Relaxed structures from a DFT study of interstitial B in Sb2S3 (Pnma)

They can include metastable forms and reference structures, such as a clean host or a free molecule. Learned potentials proposed many of the starting structures, and made any amorphous part.

A periodic cell (BS72Sb48, charge -1), relaxed in r2SCAN+rVV10:
121
Lattice="0 11.4668 -11.2231 0 -11.4668 -11.2231 -11.522 0 -11.2231" pbc="T T T"
S -11.515 -0.536 -29.834
Sb -11.515 3.304 -29.624
Sb -9.558 -1.179 -28.086
Sb -11.517 -4.587 -27.277
S -7.768 1.433 -27.044
S -11.514 1.464 -26.966
S -11.518 -2.318 -26.308
S -7.673 -2.311 -26.308
Sb -9.616 2.534 -25.679
S -9.584 -5.219 -25.573
S -9.616 6.302 -25.529
S -5.719 0.526 -24.272
S -9.564 0.501 -24.194
Sb -9.589 -3.181 -24.06
Sb -5.73 -3.196 -24.03
S -11.515 3.4 -23.458
S -7.643 3.437 -23.399
S -11.52 -8.087 -23.319
S -11.519 -4.289 -22.805
S -7.659 -4.299 -22.802
S -7.687 7.155 -22.755
Sb -3.628 1.116 -22.691
S -11.513 7.146 -22.722
Sb -7.539 1.153 -22.492
B -11.519 -9.421 -21.982
Sb -9.635 -6.85 -21.832
Sb -5.655 4.511 -21.714
Sb -9.5 4.561 -21.67
S -9.586 -1.489 -21.42
S -5.765 -1.479 -21.414
S -1.937 -1.531 -21.35
S -9.569 9.937 -21.347
S -9.893 -9.218 -20.944
S -1.623 2.245 -20.943
S -9.6 2.295 -20.657
S -5.716 2.283 -20.648
Sb -11.516 -2.58 -20.15
Sb -7.673 -2.591 -20.159
Sb -3.89 -2.579 -20.071
Sb -11.512 8.865 -20.053
Sb -7.617 8.889 -20.07
S -7.779 -6.326 -19.98
S -11.517 -6.213 -19.984
S -3.734 5.145 -19.973
S -11.519 5.225 -19.969
S -3.844 -6.278 -19.915
S -7.668 5.189 -19.909
S -11.515 -0.539 -18.671
S -7.667 -0.545 -18.662
Sb -11.518 3.097 -18.709
S -3.844 -0.521 -18.621
S -7.664 10.944 -18.618
Sb -7.539 3.053 -18.493
Sb -7.779 -8.279 -18.398
Sb -3.724 3.185 -18.392
S -9.609 -3.422 -17.861
S -1.938 -3.442 -17.854
S -9.573 8.022 -17.854
S -5.78 -3.45 -17.84
S -5.728 8.013 -17.837
S -9.612 4.276 -17.282
S -5.864 -7.195 -17.229
S -5.647 4.269 -17.231
S -9.627 -7.108 -17.11
S -1.88 4.364 -17.11
Sb -9.612 -1.157 -16.867
Sb -1.948 -1.173 -16.869
Sb -5.849 -1.107 -16.865
Sb -5.663 10.357 -16.863
Sb -7.718 -4.53 -16.095
Sb -3.907 -4.539 -16.116
Sb -7.605 6.925 -16.116
Sb -3.8 6.934 -16.09
S -4.087 -10.085 -16.044
S -7.427 1.381 -16.047
S -3.739 1.438 -15.818
S -7.711 -2.26 -15.115
S -3.84 -2.308 -15.082
S -11.515 -2.233 -15.135
S -3.798 9.205 -15.112
Sb -1.469 -8.335 -15.046
Sb -10.055 3.136 -15.045
Sb -5.75 -8.963 -14.719
Sb -5.764 2.508 -14.73
Sb -1.891 2.537 -14.457
S -5.795 -5.211 -14.352
S -1.931 -5.217 -14.349
S -5.72 6.256 -14.347
S -1.892 6.303 -14.304
S -1.997 -10.948 -13.253
S -9.519 0.518 -13.259
S -5.797 0.529 -13.058
S -1.954 0.507 -12.971
Sb -5.783 -3.2 -12.808
Sb -1.928 -3.176 -12.839
Sb -9.616 -3.16 -12.715
Sb -1.889 8.312 -12.713
S -3.813 -7.984 -12.219
S -3.873 3.434 -12.185
S -7.698 3.483 -12.228
Sb -11.517 -0.038 -11.836
S -3.853 -4.302 -11.581
Sb -7.887 1.118 -11.476
S -3.823 7.162 -11.533
Sb -3.991 1.155 -11.266
Sb -0.002 1.152 -11.26
Sb -1.888 -6.856 -10.608
Sb -5.866 4.508 -10.504
Sb -2.014 4.569 -10.444
S -5.749 -1.476 -10.193
S -1.924 -1.482 -10.201
S -5.805 2.282 -9.432
S -1.918 2.297 -9.442
Sb -3.833 -2.59 -8.952
S -3.845 -0.553 -7.439
Sb -3.97 3.062 -7.266
S -1.905 -3.428 -6.634
S -1.91 4.279 -6.056
Sb -1.894 -1.16 -5.646
Sb 0.001 -4.541 -4.815
S -0.001 1.363 -4.775

A periodic cell (BS72Sb48, charge +2, atomic moments summing to 0.6 μB), relaxed in r2SCAN+rVV10:
121
Lattice="0 11.4668 -11.2231 0 -11.4668 -11.2231 -11.522 0 -11.2231" pbc="T T T"
Sb -9.572 -1.201 -28.016
S -7.674 1.452 -26.994
S -11.521 -2.317 -26.292
S -7.686 -2.294 -26.324
Sb -9.604 2.543 -25.716
S -9.594 -5.229 -25.551
S -9.595 6.256 -25.555
S -9.612 0.499 -24.231
S -5.737 0.509 -24.232
Sb -9.604 -3.215 -24.006
Sb -5.762 -3.213 -23.998
S -7.668 3.411 -23.467
S -7.687 7.174 -22.755
S -7.69 -4.319 -22.742
Sb -7.706 1.147 -22.471
Sb -3.878 1.175 -22.501
Sb -9.647 -6.942 -21.721
Sb -5.729 4.542 -21.729
Sb -9.597 4.554 -21.725
S -9.61 -1.458 -21.404
S -5.761 -1.454 -21.386
S -1.871 -1.493 -21.388
S -9.653 9.976 -21.387
Sb -0.008 0.749 -21.277
S -5.704 2.238 -20.775
S -9.587 2.284 -20.724
S -9.59 -9.209 -20.622
S -1.937 2.262 -20.611
Sb -7.694 -2.547 -20.127
Sb -3.873 -2.526 -20.07
Sb -11.521 8.795 -20.065
Sb -7.651 8.939 -20.07
S -7.727 -6.317 -19.987
S -3.901 -6.287 -19.992
S -7.637 5.182 -19.98
S -3.799 5.154 -19.973
S -0.002 -0.58 -18.59
S -7.694 -0.516 -18.615
S -3.829 -0.499 -18.59
S -7.691 10.965 -18.589
Sb -7.674 3.185 -18.448
Sb -7.67 -8.283 -18.346
Sb -3.856 3.184 -18.342
Sb 0.001 3.24 -18.302
S -5.749 -3.419 -17.871
S -5.774 8.044 -17.867
S -9.603 -3.435 -17.841
S -1.921 -3.441 -17.831
S -9.606 8.024 -17.833
S -5.761 -7.154 -17.156
S -1.957 -7.172 -17.226
S -9.592 4.292 -17.223
S -5.774 4.305 -17.152
S -9.575 -7.138 -17.117
S -1.944 4.326 -17.113
Sb -9.606 -1.164 -16.862
Sb -5.782 -1.161 -16.865
Sb -5.741 10.303 -16.863
Sb -1.954 -1.198 -16.792
Sb -3.852 -4.571 -16.065
Sb -0.002 -4.578 -16.058
Sb -7.693 -4.548 -16.067
Sb -7.672 6.892 -16.068
Sb -3.834 6.916 -16.067
S -3.832 -10.042 -15.778
S -7.712 1.424 -15.775
S -3.855 1.456 -15.771
S 0.001 1.468 -15.789
S -7.671 -2.281 -15.096
S -3.84 -2.291 -15.099
S -3.853 9.181 -15.09
Sb -1.928 -8.841 -14.662
Sb -9.62 2.62 -14.655
Sb -5.756 -8.92 -14.519
Sb -5.783 2.548 -14.518
Sb -1.926 2.547 -14.498
S -5.759 -5.219 -14.323
S -1.934 -5.229 -14.329
S -5.769 6.247 -14.322
S -1.927 6.254 -14.332
S -1.617 -10.821 -13.04
S -5.793 0.498 -13.024
S -1.911 0.499 -13.016
S -9.944 0.642 -13.041
Sb -9.605 -3.194 -12.817
Sb -5.766 -3.215 -12.775
Sb -1.923 -3.213 -12.785
Sb -1.921 8.272 -12.821
B -0.016 -10.052 -12.34
S -0.014 -8.169 -12.288
S -3.797 -8.039 -12.256
S -7.741 3.424 -12.271
S -3.861 3.406 -12.263
S -0.002 3.421 -12.232
S -0.001 7.169 -11.557
S -3.834 -4.318 -11.521
S -0.003 -4.33 -11.539
S -3.838 7.176 -11.534
Sb -3.829 1.139 -11.271
Sb -0.005 1.145 -11.252
Sb -7.645 1.176 -11.285
Sb -1.889 -6.941 -10.493
Sb -5.805 4.535 -10.52
Sb -1.935 4.549 -10.508
S -5.766 -1.451 -10.164
S -1.916 -1.456 -10.184
S -5.834 2.229 -9.573
S -1.952 2.279 -9.512
Sb -3.829 -2.543 -8.906
Sb -0.001 -2.547 -8.904
S -0.012 5.205 -8.763
S -0.001 -6.273 -8.714
S -3.829 -0.517 -7.39
S -0.003 -0.522 -7.395
Sb -3.866 3.188 -7.229
Sb -0.009 3.164 -7.247
S -1.924 -3.437 -6.613
Sb -1.916 -1.167 -5.634
Sb -0.003 -4.547 -4.866
S -0.016 1.54 -4.722
S 0 -2.298 -3.86

A periodic cell (BS72Sb48, charge +3), relaxed in r2SCAN+rVV10:
121
Lattice="0 11.4668 -11.2231 0 -11.4668 -11.2231 -11.522 0 -11.2231" pbc="T T T"
S -11.512 -0.474 -29.818
Sb -11.422 3.124 -29.689
Sb -9.589 -1.151 -28.07
S -11.518 1.539 -27.004
S -7.67 1.459 -27.048
S -11.516 -2.254 -26.3
S -7.667 -2.279 -26.312
Sb -9.591 2.631 -25.858
S -9.61 -5.187 -25.536
S -9.605 6.268 -25.547
S -9.538 0.61 -24.232
S -5.78 0.554 -24.224
Sb -9.613 -3.163 -24.038
Sb -5.754 -3.194 -24.001
S -11.504 -8.005 -23.446
S -7.634 3.518 -23.393
S -7.673 -4.264 -22.758
S -7.688 7.209 -22.757
Sb -7.721 1.151 -22.525
Sb -3.818 1.169 -22.462
Sb -11.519 1.199 -22.418
Sb -9.383 -6.912 -21.773
Sb -5.978 4.561 -21.779
Sb -9.712 4.634 -21.62
S -9.617 -1.403 -21.37
S -5.768 -1.422 -21.41
S -1.92 -1.406 -21.405
S -9.596 10.045 -21.408
S -1.922 2.29 -20.753
S -9.644 2.321 -20.726
S -9.664 -9.059 -20.595
S -5.691 2.418 -20.587
Sb -7.684 -2.509 -20.12
Sb -3.842 -2.486 -20.126
Sb -11.519 8.982 -20.121
Sb -7.675 8.96 -20.12
S -7.598 -6.235 -19.933
S -3.788 -6.236 -19.908
S -7.767 5.229 -19.94
S -3.548 5.313 -19.738
B -1.917 5.676 -18.719
S -7.695 -0.5 -18.603
S -3.849 -0.475 -18.596
S -7.668 10.97 -18.604
Sb -3.946 3.123 -18.493
Sb -7.606 -8.306 -18.431
Sb -7.756 3.163 -18.435
S -9.595 -3.46 -17.843
S -5.763 -3.416 -17.835
S -1.921 -3.392 -17.827
S -5.768 8.011 -17.846
S -9.601 8.053 -17.836
S -1.912 4.398 -17.257
S -9.541 -7.208 -17.201
S -5.822 4.255 -17.207
S -5.72 -7.175 -17.14
S -1.919 -7.155 -17.122
S -9.64 4.293 -17.139
Sb -9.618 -1.196 -16.863
Sb -5.752 10.274 -16.863
Sb -5.774 -1.152 -16.848
Sb -1.922 -1.135 -16.842
Sb -11.506 -4.616 -16.094
Sb -7.668 -4.539 -16.081
Sb -3.837 -4.523 -16.063
Sb -0.006 -4.522 -16.061
Sb -7.695 6.931 -16.085
Sb -3.857 6.851 -16.095
S -3.806 -10.017 -15.764
S -7.696 1.449 -15.823
S -3.846 1.534 -15.776
S -3.734 9.165 -15.229
S -7.693 -2.282 -15.087
S -3.843 -2.256 -15.078
Sb -5.771 -8.915 -14.559
Sb -9.588 2.555 -14.567
Sb -5.777 2.623 -14.634
Sb -1.917 -8.856 -14.497
S -5.75 -5.19 -14.312
S -1.921 -5.181 -14.308
Sb -1.928 2.571 -14.334
S -1.923 6.232 -14.331
S -5.756 6.268 -14.326
S -1.914 -10.912 -12.975
S -1.922 0.507 -12.989
S -9.585 0.561 -12.994
S -5.832 0.614 -13.001
Sb -9.61 -3.194 -12.782
Sb -5.751 -3.165 -12.818
Sb -1.919 -3.153 -12.791
Sb -1.922 8.247 -12.802
S -0.015 3.443 -12.251
S -3.854 -8.01 -12.233
S -3.831 3.441 -12.249
S -7.721 3.524 -12.167
S -3.836 -4.256 -11.524
S 0 -4.261 -11.527
S -3.834 7.174 -11.516
S -0.008 7.176 -11.519
Sb -7.656 1.16 -11.288
Sb -0.009 -10.296 -11.231
Sb -3.856 1.19 -11.2
Sb -1.915 -6.973 -10.658
Sb -1.922 4.574 -10.52
Sb -5.658 4.633 -10.388
S -1.914 -1.455 -10.184
S -5.742 -1.401 -10.145
S -5.718 2.32 -9.496
S -1.92 2.296 -9.521
Sb -3.822 -2.606 -8.969
Sb -0.008 -2.608 -8.96
S -0.048 5.231 -8.687
S -0.288 -6.162 -8.523
S -3.733 -0.623 -7.324
S -0.105 -0.623 -7.326
Sb -3.815 3.192 -7.165
Sb -0.023 3.194 -7.164
S -1.914 -3.972 -6.872
Sb -1.926 -0.835 -5.455
S -0.023 1.45 -4.543
S -0.104 -2.305 -4.001

A periodic cell (BS36Sb24, charge +3), relaxed in r2SCAN+rVV10 with forces of up to 0.16 eV/Å left:
61
Lattice="0 0 -11.2231 0 -11.4668 0 -11.522 0 0" pbc="T T T"
Sb -7.712 -10.263 -11.219
Sb -1.966 -6.539 -10.717
Sb -9.662 -6.946 -10.521
Sb -5.81 -6.93 -10.51
S -5.757 -1.5 -10.158
S -9.569 -1.524 -10.106
S -1.907 -1.304 -10.028
S -9.609 -9.225 -9.539
S -5.783 -9.188 -9.53
S -1.907 -9.676 -9.203
B -2.375 -11.384 -8.878
Sb -7.627 -2.619 -8.88
Sb -3.898 -2.65 -8.854
S -0.123 -6.373 -8.845
S -3.754 -6.331 -8.84
S -7.71 -6.233 -8.773
Sb -11.392 -2.64 -8.673
S -3.629 -0.387 -7.647
S -7.659 -0.534 -7.375
Sb -7.671 -8.221 -7.252
S -11.482 -0.537 -7.33
Sb -3.799 -8.307 -7.191
Sb -11.501 -8.317 -7.139
S -9.602 -3.387 -6.663
S -5.621 -3.346 -6.674
S -1.891 -3.426 -6.59
S -9.605 -7.114 -5.966
S -5.741 -7.134 -5.977
S -1.891 -7.176 -5.938
Sb -9.571 -1.091 -5.67
Sb -5.921 -1.195 -5.503
Sb -1.803 -1.233 -5.434
Sb -11.417 -4.578 -4.891
Sb -3.775 -4.562 -4.876
Sb -7.601 -4.615 -4.726
S -7.7 -9.989 -4.593
S -3.865 -9.986 -4.647
S -0.013 -10.025 -4.626
S -11.49 -2.262 -3.897
S -7.599 -2.223 -3.921
S -3.792 -2.318 -3.814
Sb -5.771 -8.855 -3.407
Sb -1.942 -8.92 -3.363
Sb -9.617 -8.932 -3.306
S -5.728 -5.182 -3.07
S -1.846 -5.201 -3.126
S -9.52 -5.077 -3.105
S -1.94 -10.978 -1.868
S -5.767 -10.921 -1.887
S -9.628 -10.96 -1.809
Sb -1.867 -3.141 -1.745
Sb -5.735 -3.134 -1.506
Sb -9.549 -3.076 -1.358
S -7.699 -8.038 -1.057
S -3.767 -7.994 -0.992
S -0.131 -8.057 -0.924
S -7.641 -4.299 -0.273
S -11.496 -4.233 -0.309
S -3.736 -4.19 -0.317
Sb -3.941 -10.342 -0.242
Sb -0.007 -10.371 -0.068

A periodic cell (BS72Sb48, charge +3), relaxed in r2SCAN+rVV10:
121
Lattice="0 11.4668 -11.2231 0 -11.4668 -11.2231 -11.522 0 -11.2231" pbc="T T T"
S -11.428 -0.523 -29.746
Sb -9.438 -1.151 -28.063
Sb -11.517 -4.619 -27.265
S -11.517 1.463 -27.01
S -7.686 1.46 -27.012
S -11.502 -2.283 -26.335
S -7.7 -2.338 -26.283
Sb -9.604 2.557 -25.692
S -9.644 -5.224 -25.515
S -5.786 0.53 -24.296
S -9.623 0.524 -24.22
Sb -9.588 -3.208 -23.972
Sb -5.762 -3.165 -23.931
S -7.679 3.44 -23.461
S -7.709 -4.315 -22.731
Sb -3.954 1.104 -22.655
S -11.498 7.219 -22.748
S -7.636 7.171 -22.716
Sb -7.739 1.211 -22.41
Sb -9.671 -6.969 -21.693
Sb -5.773 4.532 -21.68
Sb -9.615 4.577 -21.708
S -9.649 -1.466 -21.396
S -5.838 -1.51 -21.364
S -1.945 -1.309 -21.257
S -9.507 9.93 -21.303
S -9.618 -9.244 -20.721
S -9.6 2.298 -20.725
S -5.785 2.272 -20.703
S -1.889 1.781 -20.418
Sb -7.748 -2.59 -20.1
Sb -3.941 -2.638 -20.093
B -2.413 0.071 -20.132
Sb -7.55 8.861 -20.136
S -7.715 -6.269 -19.955
S -3.867 -6.225 -19.951
S -3.751 5.095 -19.996
S -11.514 5.236 -19.947
S -7.686 5.222 -19.944
Sb -11.31 8.827 -19.819
S -3.66 -0.366 -18.875
S -7.768 -0.529 -18.594
S -7.574 10.919 -18.597
Sb -7.695 -8.271 -18.429
Sb -7.678 3.208 -18.435
Sb -3.826 3.111 -18.349
Sb -0.002 3.096 -18.305
S -5.692 -3.332 -17.945
S -9.584 8.065 -17.927
S -9.646 -3.443 -17.804
S -1.91 -3.408 -17.835
S -5.72 7.97 -17.757
S -5.773 -7.182 -17.152
S -1.922 -7.159 -17.152
S -9.618 -7.143 -17.179
S -5.748 4.307 -17.181
S -9.61 4.285 -17.131
S -1.916 4.259 -17.131
Sb -9.726 -1.123 -16.934
Sb -5.705 10.268 -16.841
Sb -5.975 -1.208 -16.73
Sb -1.767 -1.228 -16.685
Sb -11.487 -4.562 -16.098
Sb -3.825 -4.541 -16.079
Sb -3.803 6.861 -16.081
Sb -7.71 -4.599 -16.016
Sb -7.575 6.824 -15.943
S -3.841 -10.026 -15.843
S -7.694 1.44 -15.785
S -3.847 1.466 -15.797
S -3.837 -2.279 -15.078
S -7.629 -2.238 -15.129
S -3.813 9.109 -15.024
Sb -1.932 -8.953 -14.564
Sb -5.763 -8.891 -14.627
Sb -9.615 2.508 -14.553
Sb -5.763 2.551 -14.498
Sb -1.941 2.566 -14.517
S -5.76 -5.204 -14.328
S -1.919 -5.191 -14.339
S -9.502 -5.138 -14.303
S -1.893 6.191 -14.295
S -5.758 6.231 -14.245
S -1.954 -10.987 -13.043
S -9.622 0.5 -12.996
S -5.752 0.515 -13.016
S -1.93 0.524 -13.021
Sb -1.893 8.246 -12.944
Sb -5.743 -3.195 -12.784
Sb -1.931 -3.137 -12.802
Sb -9.59 -3.133 -12.635
S -3.848 3.456 -12.26
S -3.785 -8.017 -12.179
S -7.705 3.416 -12.233
S -0.007 3.455 -12.243
S -0.127 -8.078 -12.109
S -3.798 -4.309 -11.552
S -0.056 -4.305 -11.522
S -3.822 7.25 -11.494
Sb -3.86 1.192 -11.264
Sb -0.035 1.184 -11.268
Sb -0.002 -10.388 -11.235
Sb -7.691 1.161 -11.231
Sb -1.961 -6.6 -10.652
Sb -5.811 4.556 -10.484
Sb -1.944 4.584 -10.473
S -5.681 -1.444 -10.182
S -1.93 -1.44 -10.175
S -5.775 2.293 -9.492
S -1.934 2.323 -9.495
Sb -3.812 -2.553 -8.897
Sb -0.027 -2.575 -8.937
S -0.134 -6.415 -8.784
S -0.075 -0.545 -7.391
S -3.823 -0.56 -7.346
Sb -3.836 3.216 -7.227
Sb -0.002 3.22 -7.19
S -1.92 -3.493 -6.54
Sb -1.94 -1.218 -5.54
S -0.015 1.414 -4.588
S -0.007 -2.32 -3.82

A periodic cell (BS36Sb24, charge +3), relaxed in r2SCAN+rVV10 with forces of up to 0.15 eV/Å left:
61
Lattice="0 0 -11.2231 0 -11.4668 0 -11.522 0 0" pbc="T T T"
Sb -11.5 -10.274 -11.201
Sb -9.578 -6.902 -10.475
Sb -1.879 -6.92 -10.497
Sb -5.702 -6.887 -10.366
S -5.797 -1.483 -10.215
S -2.007 -1.45 -10.186
S -9.67 -1.447 -10.142
S -9.549 -9.158 -9.482
S -5.77 -9.197 -9.531
S -1.887 -9.157 -9.474
Sb -3.896 -2.761 -9.155
Sb -7.74 -2.594 -8.896
Sb -0.08 -2.523 -8.876
S -11.481 -6.187 -8.77
S -3.838 -6.262 -8.72
S -7.631 -6.225 -8.708
S -7.663 -0.501 -7.461
S -11.433 -0.404 -7.385
Sb -11.468 -8.192 -7.251
S -3.814 -0.867 -7.234
Sb -3.784 -8.278 -7.118
Sb -7.666 -8.222 -7.137
S -2.042 -3.43 -6.701
S -5.905 -3.495 -6.6
S -9.608 -3.393 -6.616
B -3.078 -2.106 -6.068
S -1.877 -7.11 -5.956
S -9.577 -7.119 -5.923
S -5.692 -7.147 -5.884
Sb -9.43 -1.11 -5.681
Sb -5.908 -1.188 -5.615
Sb -1.269 -0.475 -5.261
Sb -7.756 -4.546 -4.941
Sb -3.963 -4.778 -4.832
Sb -0.077 -4.502 -4.793
S -3.753 -9.991 -4.579
S -0.029 -9.925 -4.586
S -7.642 -9.987 -4.543
S -3.74 -2.287 -4.317
S -7.71 -2.287 -3.872
S -11.496 -2.146 -3.852
Sb -5.7 -8.946 -3.279
Sb -1.954 -8.822 -3.185
Sb -9.42 -8.929 -3.075
S -5.765 -5.181 -3.096
S -9.742 -5.122 -3.1
S -1.974 -5.149 -3.087
S -9.603 -11.01 -1.757
S -5.71 -10.988 -1.786
S -1.879 -10.916 -1.792
Sb -5.789 -3.136 -1.556
Sb -9.618 -3.128 -1.53
Sb -1.936 -3.12 -1.519
S -7.7 -8.104 -1.147
S -3.805 -8.037 -1.062
S -11.476 -8.019 -1.001
S -7.668 -4.296 -0.383
S -3.853 -4.291 -0.298
S -0.051 -4.224 -0.284
Sb -7.628 -10.33 -0.015
Sb -3.83 -10.291 -0.04

A periodic cell (BS36Sb24, charge +2, atomic moments summing to 0.5 μB), relaxed in r2SCAN+rVV10 with forces of up to 0.13 eV/Å left:
61
Lattice="0 0 -11.2231 0 -11.4668 0 -11.522 0 0" pbc="T T T"
Sb -9.59 -6.917 -10.487
Sb -5.767 -6.893 -10.431
Sb -1.886 -6.903 -10.424
S -1.952 -1.523 -10.156
S -9.631 -1.432 -10.241
S -5.777 -1.496 -10.139
S -9.597 -9.171 -9.491
S -5.721 -9.162 -9.503
S -1.942 -9.176 -9.496
Sb -11.495 -2.679 -9.074
Sb -7.746 -2.657 -9.064
Sb -3.859 -2.568 -8.774
S -11.499 -6.247 -8.697
S -7.682 -6.236 -8.702
S -3.83 -6.232 -8.692
S -11.466 -0.665 -7.382
S -7.759 -0.656 -7.38
S -3.852 -0.548 -7.334
Sb -11.509 -8.275 -7.177
Sb -7.642 -8.267 -7.19
Sb -3.814 -8.274 -7.209
S -5.785 -3.471 -6.603
S -1.911 -3.465 -6.612
S -9.6 -3.607 -6.45
S -9.572 -7.163 -5.899
S -5.728 -7.187 -5.906
S -1.897 -7.185 -5.911
Sb -9.615 -1.123 -5.721
Sb -5.775 -1.191 -5.572
Sb -1.923 -1.19 -5.58
Sb -3.838 -4.509 -5.046
Sb -11.411 -4.597 -4.876
Sb -7.797 -4.601 -4.89
S -7.702 -10.068 -4.58
S -0.002 -10.059 -4.579
S -3.853 -10.028 -4.584
S -3.846 -2.277 -3.937
S -7.57 -2.413 -3.752
S -0.106 -2.406 -3.764
Sb -9.611 -8.97 -3.301
Sb -5.768 -8.924 -3.333
Sb -1.941 -8.918 -3.316
S -9.6 -5.212 -3.079
S -5.452 -5.273 -2.897
S -2.201 -5.266 -2.907
B -3.829 -5.688 -1.885
S -9.597 -10.958 -1.755
S -5.741 -10.955 -1.771
S -1.946 -10.95 -1.774
Sb -9.584 -3.091 -1.614
Sb -5.785 -3.08 -1.619
Sb -1.858 -3.083 -1.603
S -3.822 -7.506 -1.301
S -7.672 -8.01 -1.005
S 0.001 -8.014 -1.013
S -3.811 -4.432 -0.409
S -7.671 -4.224 -0.357
S -11.488 -4.228 -0.349
Sb -3.85 -10.58 -0.026
Sb -7.681 -10.265 -0.011
Sb -0.013 -10.261 -0.006

A periodic cell (BS36Sb24, charge +1), relaxed in r2SCAN+rVV10 with forces of up to 0.12 eV/Å left:
61
Lattice="0 0 -11.2231 0 -11.4668 0 -11.522 0 0" pbc="T T T"
Sb -1.915 -6.927 -10.693
Sb -9.518 -6.833 -10.462
Sb -5.875 -6.797 -10.446
S -9.618 -1.447 -10.205
S -5.786 -1.423 -10.209
S -1.943 -1.4 -10.24
S -1.925 -9.146 -9.572
S -9.725 -9.029 -9.347
S -5.583 -8.989 -9.302
Sb -7.693 -2.579 -8.969
Sb -3.829 -2.523 -8.984
Sb -0.049 -2.547 -8.968
S -7.684 -6.196 -8.641
S -3.526 -6.118 -8.454
S -0.286 -6.126 -8.498
B -1.903 -5.729 -7.471
S -7.686 -0.597 -7.431
S -3.833 -0.503 -7.424
S -0.03 -0.528 -7.43
Sb -7.652 -8.368 -7.317
Sb -11.505 -8.364 -7.209
Sb -3.841 -8.364 -7.246
S -1.905 -3.912 -6.842
S -9.622 -3.491 -6.67
S -5.734 -3.498 -6.662
S -9.535 -7.256 -5.969
S -5.784 -7.264 -5.972
S -1.863 -7 -5.99
Sb -9.614 -1.242 -5.675
Sb -5.766 -1.244 -5.681
Sb -1.931 -0.591 -5.571
Sb -11.518 -4.57 -4.857
Sb -7.678 -4.591 -4.891
Sb -3.85 -4.575 -4.854
S -7.698 -10.232 -4.819
S -0.251 -10.085 -4.793
S -3.712 -10.122 -4.694
S -7.688 -2.326 -3.929
S -3.838 -2.323 -3.896
S -0.01 -2.31 -3.904
Sb -9.201 -8.688 -3.591
Sb -6.172 -8.747 -3.549
Sb -1.965 -8.972 -3.374
S -9.571 -5.244 -3.117
S -5.777 -5.224 -3.114
S -1.913 -5.204 -3.105
S -1.902 -10.887 -1.758
S -5.913 -10.751 -1.759
S -9.46 -10.732 -1.74
Sb -1.903 -3.156 -1.654
Sb -9.592 -3.205 -1.629
Sb -5.727 -3.178 -1.638
S -11.473 -7.914 -0.984
S -3.883 -7.92 -1.015
S -7.661 -7.827 -0.694
S -11.51 -4.267 -0.352
S -7.646 -4.307 -0.327
S -3.815 -4.251 -0.349
Sb -3.851 -10.205 -0.057
Sb -7.69 -10.352 -0.032
Sb -11.476 -10.211 -0.033

A periodic cell (BS36Sb24, charge +2, atomic moments summing to 0.5 μB), relaxed in r2SCAN+rVV10 with forces of up to 0.14 eV/Å left:
61
Lattice="0 0 -11.2231 0 -11.4668 0 -11.522 0 0" pbc="T T T"
Sb -3.852 -10.268 -11.21
Sb -0.005 -10.27 -11.209
Sb -1.925 -6.941 -10.685
Sb -9.505 -6.871 -10.534
Sb -5.89 -6.849 -10.529
S -9.609 -1.409 -10.215
S -5.789 -1.391 -10.222
S -1.935 -1.429 -10.219
S -1.924 -9.166 -9.566
S -9.698 -9.06 -9.414
S -5.643 -9.029 -9.373
Sb -0.019 -2.555 -8.961
Sb -3.851 -2.537 -8.976
Sb -7.689 -2.502 -8.942
S -7.694 -6.232 -8.723
S -3.53 -6.162 -8.522
S -0.278 -6.166 -8.547
B -1.903 -5.766 -7.521
S -7.685 -0.515 -7.404
S -3.831 -0.511 -7.417
S -0.024 -0.527 -7.418
Sb -3.868 -8.366 -7.263
Sb -7.659 -8.346 -7.254
Sb -11.455 -8.35 -7.227
S -1.906 -3.944 -6.921
S -9.597 -3.445 -6.647
S -5.752 -3.447 -6.649
S -9.566 -7.214 -5.979
S -5.752 -7.229 -5.995
S -1.875 -7.026 -6.041
Sb -9.622 -1.191 -5.654
Sb -5.763 -1.19 -5.663
Sb -1.932 -0.899 -5.674
Sb -11.488 -4.552 -4.853
Sb -3.849 -4.557 -4.855
Sb -7.669 -4.532 -4.906
S -7.712 -10.018 -4.65
S -3.862 -9.969 -4.561
S -0.035 -9.938 -4.575
S -7.681 -2.281 -3.91
S -3.811 -2.286 -3.93
S -0.023 -2.276 -3.932
Sb -9.584 -8.792 -3.477
Sb -5.821 -8.812 -3.477
Sb -1.954 -8.908 -3.195
S -9.573 -5.199 -3.122
S -5.76 -5.199 -3.125
S -1.907 -5.201 -3.119
S -9.545 -10.813 -1.793
S -5.832 -10.812 -1.793
S -1.934 -10.923 -1.749
Sb -9.586 -3.18 -1.608
Sb -5.725 -3.175 -1.618
Sb -1.896 -3.168 -1.627
S -11.51 -7.996 -1.03
S -3.867 -7.987 -1.023
S -7.678 -7.861 -0.87
S -11.503 -4.27 -0.341
S -7.646 -4.293 -0.327
S -3.805 -4.262 -0.336
Sb -7.699 -10.343 -0.129
